Computed values

| formula | space group | system | experiment | theory | remark | result |
|---|---|---|---|---|---|---|
| MgZn6Se5Te2 | R3m | +0.8% biaxial strain in the (0001) plane | - | DFT (r2SCAN) | - | average electron effective mass 0.13 m0 |
| alpha-Ta2C | P-3m1 | -4.5% biaxial strain in the (10-10) plane | - | v2-sregTM | doubtful | mean Fermi velocity ⟨v_F⟩ 4.199 10⁵ m/s |
| Cu3PSe4 | #121 | - | Cu3PSe4 (Pmn21): volume = 20.45 Å³/atom (diffraction) | TPSSh | - | volume per atom 21 Å³/atom |
| GaNi5Ti4 | #123 | - | - | DFT (LDA) | - | electronic density of states near the Fermi level (within about 0.2 eV) 1.232 states/eV per atom |
| Cu5MgS5Se | #156 | (0001) plane strained biaxially by +1.5%, remaining dimensions unchanged | - | MACE-MPA-0 (machine-learned potential) | - | energy difference ΔE with respect to the unstrained lattice 4.124 meV/atom; half-trace of the in-plane stress tensor (compression negative) 2.222 GPa |
| MnPt9Au2 | P4/mmm | +1.5% biaxial strain in the (100) plane | - | DFT (PBEsol) | - | magnetic moment per atom 0.4 μ_B/atom |
| SmO2 | #12 | - | - | DFT (PBEsol) | - | electronic density of states near the Fermi level (within about 0.4 eV) 2.092 states/eV per atom; spin polarisation near the Fermi level 100 %; highest spin magnetic moment among all atomic sites 5.007 Bohr magnetons |
| AgCa2LiCl6 | #146 | 0.5 GPa | - | DFT (r2SCAN) | - | onset of the high-absorption region (α ≥ 10/μm) 5.671 eV; reflectivity at 589 nm 8.216 %; real part of the complex refractive index at 589 nm 1.804; extinction coefficient at 589 nm 0.000; real part of the complex refractive index at 193 nm 2.212; extinction coefficient at 193 nm 0.260 |